DFT results

compound & symmetry & case & functional & remark & result & expt. \\
\hline
BeInAl$_2$AsSe$_4$ & P1, #1 & - & r2SCAN+rVV10 & - & density ρ 4.45 g/cm3; energy relative to competing phases 32 meV per atom; cohesive energy 3.92 eV atom⁻¹ & - \\
MgZnBe$_2$Te$_4$ & I$\bar{4}$, #82 & start: r²SCAN & G0W0@r2SCAN & - & smallest direct quasiparticle gap from G0W0 on top of r2SCAN 3.39 eV; r2SCAN-based G0W0 direct–fundamental gap difference 0.00 eV & - \\
Ti$_7$Al$_{13}$ & P4/mmm, #123 & - & r²SCAN & - & magnetic moment 0.0 Bohr magnetons per atom & - \\
Ba$_8$MgSc$_3$Nb$_4$O$_{24}$ & Pm$\bar{3}$m, #221 & - & r²SCAN & the magnetic order is undecided & largest site-resolved magnetic moment 0.06 μ_B; magnetisation μ$_{0M}$ 0.02 T; magnitude of the spin polarization at the Fermi level 52 % & - \\
BeSi$_4$O$_9$ & C2, #5 & face: (0 0 1), atoms: as cut & a search for surface states (r2SCAN) & - & calculated part of the energy gap E$_g$ taken up by surface states 6.32 eV; calculated extension of filled surface states into the gap from the valence band edge 2.19 eV; calculated band gap narrowing due to unoccupied surface states 4.13 eV & - \\
Li$_2$SiO$_3$ & Cmc2$_1$, #36 & - & r²SCAN & - & magnetic moment 0.0 Bohr magnetons per atom & - \\
GeNb$_3$S$_6$ & P6$_3$22, #182 & - & r2SCAN+rVV10 & - & magnetic moment 0.0 Bohr magnetons per atom & - \\
RuAsP3 & P1 & - & G0W0 with spin-orbit coupling & - & calculated energy band gap 1.5 eV & - \\
CdBe$_3$Se$_4$ & Pna2$_1$, #33 & As$_{Se}$ center & r2SCAN+rVV10, against HSE06's band edges & - & energy separation between the deepest defect level and the nearest band edge 1.02 eV; acceptor level position above E$_v$ 1.02 eV; classical capture barrier 4.27 eV; E$_{peak}$ of the acceptor emission 2.38 eV & - \\
Sc3Hf3Hg2PbB8N & P3m1 & (0001) surface & r²SCAN & - & surface energy 0.3 J/m^2 & - \\
Mg$_2$In$_{12}$Sn$_{10}$PTe$_{23}$ & Imm2, #44 & (011) facet & r²SCAN & - & surface energy 0.2 J/m^2 & - \\
Zr$_4$W$_3$Re$_5$ & R$\bar{3}$m, #166 & - & r²SCAN & - & volume per atom 18 Å3/atom & - \\
Zr$_2$NiP$_2$ & P6$_3$/mmc, #194 & - & r²SCAN & - & bulk modulus 168 GPa & - \\
Pd$_5$Tl$_3$ & Cmcm, #63 & (110) facet & r²SCAN & - & surface energy 0.9 J/m^2 & - \\
Al$_8$OsW$_{11}$O$_{48}$ & P1, #1 & - & r2SCAN0 & - & magnetic moment 0.0 Bohr magnetons per atom & - \\
Co16Al15B & P-1 & - & r²SCAN & - & volume per atom 11 Å3/atom & - \\
CsRh$_{48}$Te$_8$ & P2/m, #10 & - & r2SCAN+rVV10 & - & magnetic moment 0.0 Bohr magnetons per atom & - \\
Ba$_2$ZrTiS$_6$ & P2$_1$/c, #14 & - & r2SCAN+rVV10 & - & density ρ 4.30 g/cm3; energy relative to competing phases 23 meV per atom; cohesive energy 5.41 eV atom⁻¹ & - \\
CaBiO(PO$_4$) & P2$_1$/c, #14 & - & r²SCAN & - & density ρ 5.06 g/cm3; energy relative to competing phases 23 meV per atom; cohesive energy 5.22 eV atom⁻¹ & - \\
Ba$_3$Lu$_2$WO$_9$ & P$\bar{3}$m1, #164 & - & r²SCAN & - & density ρ 8.05 g/cm3; energy relative to competing phases -27 meV per atom; cohesive energy 6.51 eV atom⁻¹ & - \\
BiF$_3$ & P6$_3$/mmc, #194 & - & HSE06 & - & calculated minimum direct band gap 5.52 eV; calculated band gap including spin-orbit coupling 4.50 eV & - \\
Mn$_3$SnC & Pm$\bar{3}$m, #221 & - & r²SCAN & - & ΔH$_f$ -0.1 eV atom⁻¹ & - \\
half-Heusler HfNiSn & - & - & HSE06 & - & calculated energy band gap 0.5 eV & band gap = 0.49 eV (roughly, above 200 K, from the activation of conduction, on a single crystal) \\
Sr23SiO24 & Cm & - & r²SCAN & - & modulus of rigidity 47 GPa; Young's modulus 119 GPa & - \\